Computed values

* AuCdIn₈ in C222, #21: r²SCAN near-Fermi-level density of states (DOS, window half-width ≈ 0.2 eV) 0.428 states/eV per atom
* HfTiS4 in P2/m: rev-vdW-DF2 average volume per atom 20 Å3/atom
* GeO₄Si in P2₁/c, #14, [100] axis strained uniaxially by -1%: GGA-PBE lattice constant a 5.105 Å, lattice constant b 4.374 Å, unit-cell parameter c 5.142 Å, density 5.210 g/cc, average nearest-neighbor distance 1.793 Å, minimum first-shell distance around O 1.761 Å
* C in Fmmm, #69, +4.5% [010]/[001] shear strain: rVV10 computed band-gap energy 0.0 eV [lab value: unstrained C (diamond, Fd-3m): band gap 5.5 eV (300 K)]
* Al₂ClP in P3m1, #156: GGA-PBEsol (remark: doubtful: it includes the strain energy of another functional's geometry) E_f -0.2 eV atom⁻¹
* Al₄Cu₃LiO₈ in C2, #5: SevenNet-l3i5 (machine-learned potential) softest optical mode frequency at q = 0 (negative if unstable) 59.45 cm⁻¹
* CdO₈Sc₄Zn in F-43m, #216: DFT-LDA electron band mass 0.38 m0
* GeSn in I-4m2, #119: r²SCAN softest optical mode frequency at q = 0 (negative if unstable) 44.52 cm⁻¹
* C₄Nb₃Ti₃ in P-3m1, #164: TPSS near-Fermi-level density of states (DOS, window half-width ≈ 0.2 eV) 0.442 states/eV per atom
* CrVO2S2 in Cmmm: LAK near-Fermi-level density of states (DOS, window half-width ≈ 0.2 eV) 0.230 states/eV per atom, spin polarisation near the Fermi level 69.55 %, largest single-site spin moment (m_max) 2.708 Bohr magnetons
* 4H-CSi, (0001) biaxial strain, ε = -1.2%: Tersoff (force field) average volume per atom 10 Å3/atom [lab value: unstrained CSi (R3m): volume 10.35 Å³/atom (diffraction)]
* InGa3O6 in Cm: GGA-PBEsol (remark: doubtful) lattice constant a 11.46 Å, unit-cell parameter c 6.750 Å, first-shell Ga bond distance (max.) 2.159 Å
* Ge5SiN8 in I-4, +2.25% shear strain between [100] and [001]: GGA-PBE softest optical mode frequency at q = 0 (negative if unstable) 152.8 cm⁻¹, average ε∞ 5.678, isotropically averaged refractive index n(λ → ∞) 2.383
* Heusler CuRh₂Sn in Fm-3m, #225: PET-OMat-S (machine-learned potential) longitudinal sound velocity vl (polycrystalline) 4.921 km s⁻¹, polycrystalline transverse sound velocity 2.462 km s⁻¹, Debye temperature (elastic) 333.5 K
* FeMn₅O₈ in Cm, #8: PBE+U average volume per atom 12 Å3/atom
* B2 AlRu in Pm-3m, #221: GGA-PBEsol near-Fermi-level density of states (DOS, window half-width ≈ 0.2 eV) 0.779 states/eV per atom, mean Fermi speed 5.659 10⁵ m/s
* MgO₄Sn₃ in Amm2, #38: r²SCAN (remark: doubtful: the cells may differ in a second way, such as a distortion that only some of them made, so their differences needn't come from the stated change) computed lowest direct bandgap 0.853 eV
* Pb3O2S in P-3m1: MACE-MPA-0 (machine-learned potential) softest optical mode frequency at q = 0 (negative if unstable) -136.2 cm⁻¹
* WMoSe3Te in P3m1, -0.75% uniaxial strain along [1-100]: PBE+D3(BJ) elastic strain energy 0.672 meV atom⁻¹, axial stress under uniaxial loading (tensile positive) -1.312 GPa
* CrN₆Ti₃W₂ in P-6, #174: MACE-MPA-0 (machine-learned potential) elastic tensor component C44 88.66 GPa, Poisson's ratio νH in the Hill approximation 0.389, longitudinal sound velocity vl (polycrystalline) 6.243 km s⁻¹, polycrystalline transverse sound velocity 2.657 km s⁻¹, Debye temperature (elastic) 412.5 K
* TiHfCN in Pm, -0.8% uniaxial strain along [001]: GGA-PBEsol average volume per atom 11 Å3/atom
* MgSc2Se4, sheet: r²SCAN ionization energy 5.8 eV
* CdS₂SeZn₂ in P3m1, #156, (0001) biaxial strain, ε = +2.4%: GGA-PBE computed band-gap energy 0.8 eV
* In₈S₄SeTe₃ in Cmm2, #35: PET-MAD-S 1.6 (machine-learned potential) average volume per atom 29 Å3/atom
* Al4SeS3 in P-6m2: PBE+D3(BJ) average volume per atom 22 Å3/atom
* AlBiO₆Sc₂ in R3, #146: DFT-LDA electron band mass 0.90 m0
* Sr2GeMnO6 in P-3m1, at 4.5 GPa: GGA-PBE (remark: not the ground state) largest single-site spin moment (m_max) 2.666 Bohr magnetons
* Ge₃N₄ in I-43d, #220, (110) biaxial strain, ε = -2.25%: HSE06@PBE computed lowest direct bandgap 3.251 eV
* MoSeTe, 2D form, ε_biax = +1.2% in plane: CHGNet 0.3.0 (machine-learned potential) elastic strain energy 2.433 meV atom⁻¹, average in-plane stress σ2D (+ tensile, − compressive) 0.834 N/m
* NbO₆Pb₂Zr in P4/mmm, #123: GGA-PBEsol density 8.427 g/cc, average nearest-neighbor distance 2.197 Å, lattice constant a 4.091 Å, unit-cell parameter c 8.177 Å, Zr-site bond length averaged over the 6 nearest neighbours 2.064 Å
* SrZrPd2Bi2 in R3m: vdW-DF (remark: doubtful: the gap is so narrow that the bands may be crossed or inverted) computed lowest direct bandgap 0.289 eV
* AlB₂InN₄ in R3m, #160: GGA-PBEsol computed lowest direct bandgap 0.803 eV